DFT results

PBE predicts that Fe4CoPtNi2 [P4/mmm] has a net spin moment of 1.69 μB per atom.
PBE gives Cl1 I1 Sr1 [F4̄3m] (remark: doubtful: the cell is unstable against strain in DFT) a C11 of 52.46 GPa, a C12 of 13.11 GPa and a C44 of -7.68 GPa.
PBEsol gives Al1 Ti1 W1 [P6̄m2] a volume per atom of 15.5 Å³/atom.
PBEsol predicts that As1 Ba1 Li1 [P6̄m2] (under biaxial strain of -2.4% in the (0001) plane) (remark: without LO-TO splitting) has a highest-frequency Γ mode without LO–TO splitting of 397 cm-1.
PBE+D3(BJ) gives Pb2CaI6 [P3m1] (-0.75% biaxial strain in the (0001) plane) a calculated energy band gap of 2.37 eV.
HSE06@PBE predicts that alpha-MoO3 [Pnma] (+2% uniaxial strain along [100]) has a calculated Eg^dir of 4.220 eV. Experiment gives MoO3 (orthorhombic alpha-MoO3, Pnma) a smallest direct gap of 3.2 eV (nanostructure, diffuse reflectance spectroscopy).
PBEsol gives Hf1 N4 Si2 [Cc] (at 2 GPa) a volume per atom of 10.5 Å³/atom.
vdW-DF-C09 gives α-LiSiNO (-3.6% uniaxial strain parallel to [010]) a volume per atom of 9.7 Å³/atom.
PET-MAD-S 1.6 (machine-learned potential) predicts that C1 Mg1 Sn1 Te1 [R3m] (remark: without LO-TO splitting) has a highest-frequency Γ mode without LO–TO splitting of 631 cm-1.
PBE predicts that O4 Sn1 Zr1 [P3̄m1] (under biaxial strain of +0.75% in the (0001) plane) has a calculated Eg^dir of 2.177 eV.
optB88-vdW gives Ta4 W3 [R3̄m] a volume per atom of 17.7 Å³/atom.
PET-MAD-S 1.6 (machine-learned potential) gives RuSi2 [Fm-3m] (on the lattice of CoSi2) a C11 of 409.7 GPa, a C12 of 364.0 GPa and a C44 of -2.50 GPa.
PBE predicts that Ni1 Rb2 Te2 [Immm] (+1% uniaxial strain parallel to [010]) has a calculated energy band gap of 0.38 eV.
r2SCAN gives Al1 N1 P1 Sb1 [R3m] a calculated Eg^dir of 1.002 eV.
GLLB-SC gives Al1 B2 Ga1 N4 [Cm] (under biaxial strain of -1.2% in the (001) plane) a calculated energy band gap of 5.75 eV.
revTPSS predicts that C1 N2 Nb1 Ta2 [Amm2] has a calculated energy band gap of 0.00 eV.
PBEsol+D3(BJ) gives calomel (mercury monochloride) (+2% equibiaxial strain in (100), other strain components zero) a calculated energy band gap of 2.41 eV. As measured, unstrained HgCl (I4/mmm) has a band gap of 3.5 eV.
PET-OMAD-S (machine-learned potential) predicts that silicon(IV) oxide [I4̄] (under biaxial strain of +0.75% in the (110) plane) has an E_strained − E_unstrained of 0.264 meV atom⁻¹ and a mean in-plane stress σ∥ (positive = tensile) of 0.375 GPa.
B3LYP gives F2 Hf1 Te1 [P4/mmm] (under biaxial strain of +1% in the (001) plane) a calculated Eg^dir of 1.056 eV.
PBE gives a two-dimensional crystal of Bi2 Ge1 Se2 Te2 (remark: doubtful) an electron affinity of 5.09 eV.
PBEsol predicts that Bi1 Cu1 Se2 [R3m] has a calculated density of 6.883 g/cm^3, an average nearest-neighbor distance of 2.518 Å, a length of lattice vector a of 4.076 Å, a c-axis lattice parameter of 21.65 Å and an average Se-site bond length (first coordination sphere) of 2.394 Å.
r2SCAN gives Ba2 La1 O6 Ru1 [P1̄] a length of lattice vector a of 6.025 Å, a b of 6.027 Å, a c-axis lattice parameter of 6.061 Å, a calculated density of 6.468 g/cm^3, an average nearest-neighbor distance of 2.160 Å and a closest interatomic contact involving ruthenium of 1.963 Å.
PBE gives Er9 Mn1 W4 [P6₃/mmc] a volume per atom of 24.0 Å³/atom.
LDA predicts that Co2 F1 P1 [R3m] has a maximum local spin moment of 1.733 μ_B.
PBEsol gives Hf3 Sb2 W3 [R32] (in the unit cell of Ti₃W₃Sb₂) a density of electronic states g(E) within roughly 0.2 eV on either side of the Fermi level of 0.390 states/eV per atom.
LDA predicts that Ge1 Ni1 Si1 Ti1 [Pmn2₁] has a density of electronic states g(E) within roughly 0.2 eV on either side of the Fermi level of 0.343 states/eV per atom.
LAK gives HfZrN2 [C2/m] (C2/m order) (remark: doubtful: it includes the strain energy of another functional's geometry) an energy difference ΔE with respect to the C2 ordered configuration of 0.159 meV atom⁻¹.
LDA gives BaPbSO6 [F-43m] a bulk elastic modulus of 113 GPa.
HSE06 gives Cd3 S2 Se2 Sn1 [P3m1] (in the unit cell of Cd₃ZnS₂Se₂) a calculated Eg^dir of 1.953 eV.
PBEsol predicts that In1 O4 Sc1 Zn1 [R3m] (-2.4% uniaxial strain parallel to [112̄0]) has a c-axis lattice parameter of 26.50 Å, a calculated density of 5.507 g/cm^3, an average nearest-neighbor distance of 2.019 Å, a shortest In–neighbor distance in the first coordination shell of 2.188 Å, a first-shell In bond distance (max.) of 2.259 Å and a mean ε_trans of 0.891 %.
PBE+U predicts that Ba2 Co3 O5 [Immm] has a volume per atom of 14.3 Å³/atom.
PBE gives Al4 Co1 Mn1 Ni4 [P4mm] (under biaxial strain of +2% in the (001) plane) a net spin moment of 0.46 μB per atom.